DFT results

K (Im3̄m) (under biaxial strain of -1.6% in the (110) plane) was studied in DFT-r2SCAN, where its e-ph coupling constant equals 0.094 and its conduction-electron mean free path at room temperature equals 72.78 nm. In the lab, unstrained K (Im-3m) shows an electron–phonon coupling constant of 0.11 (point-contact (transport-like) lambda, free-electron model, point-contact spectroscopy).
Within DFT-r2SCAN, PtSn₂ (Fm3̄m) (in the PtAl₂ lattice) is found to have an e-ph coupling constant of 0.308 and a conduction-electron mean free path at room temperature of 17.70 nm.
B2 TiRu (1.5 GPa) was studied in DFT-PBEsol, where its e-ph coupling constant equals 0.139 and its conduction-electron mean free path at room temperature equals 34.43 nm.
Within DFT-r2SCAN, B2 PdCu (Pm-3m) is found to have an e-ph coupling constant of 0.097 and a conduction-electron mean free path at room temperature of 34.83 nm.
Within DFT-PBEsol, body-centered cubic Mo (10 GPa) is found to have an e-ph coupling constant of 0.418 and a conduction-electron mean free path at room temperature of 13.58 nm. When Mo (Im-3m) at ambient pressure is measured, the electron–phonon coupling constant is 0.41 (by McMillan's formula, inverted McMillan formula from Tc and the Debye temperature).
Within DFT-r2SCAN, fluorite-type CoSi2 (Fm-3m) (at 15 GPa) is found to have an e-ph coupling constant of 0.348 and a conduction-electron mean free path at room temperature of 13.19 nm.
Within DFT-PBEsol, Pd (Fm3̄m) is found to have an e-ph coupling constant of 0.344 and a conduction-electron mean free path at room temperature of 7.558 nm.
Within DFT-PBEsol, rock-salt HfN (3 GPa) is found to have an e-ph coupling constant of 0.706 and a conduction-electron mean free path at room temperature of 6.276 nm.
Within DFT-PBEsol, δ-AuSn (under biaxial strain of -1.6% in the (112̄0) plane) is found to have an e-ph coupling constant of 0.509 and a conduction-electron mean free path at room temperature of 10.11 nm.
Al (Fm3̄m) was studied in DFT-r2SCAN, where its e-ph coupling constant equals 0.373 and its conduction-electron mean free path at room temperature equals 27.22 nm. When Al (Fm-3m) is measured, the electron–phonon coupling constant is 0.42 (inversion of superconducting tunnelling spectra).
hexagonal close-packed Mg (under biaxial strain of +4.5% in the (101̄0) plane) was studied in DFT-PBEsol, where its e-ph coupling constant equals 0.285 and its conduction-electron mean free path at room temperature equals 23.42 nm. Measurements on unstrained Mg (hcp, P63/mmc) find an electron–phonon coupling constant of 0.29 (tunnelling, proximity tunnel effect).
Within DFT-PBEsol, C15 CaNi2 (Fd-3m) is found to have an e-ph coupling constant of 0.204 and a conduction-electron mean free path at room temperature of 6.315 nm.
Within DFT-PBEsol, B2 MgAg (under biaxial strain of +1.6% in the (110) plane) is found to have an e-ph coupling constant of 0.250 and a conduction-electron mean free path at room temperature of 23.67 nm.
Within DFT-r2SCAN, hexagonal close-packed Zn (under biaxial strain of +1.5% in the (112̄0) plane) is found to have an e-ph coupling constant of 0.849 and a conduction-electron mean free path at room temperature of 9.169 nm. When unstrained Zn (P63/mmc) is measured, the electron–phonon coupling constant is 0.38 (by McMillan's formula, from Tc and Debye temperature, mu* = 0.1).
TiAgAl₂ (P6̄m2) was studied in DFT-PBEsol (remark: doubtful), where its e-ph coupling constant equals 0.341.
cubic LuH₂ was studied in DFT-PBEsol, where its e-ph coupling constant equals 0.271 and its conduction-electron mean free path at room temperature equals 11.77 nm.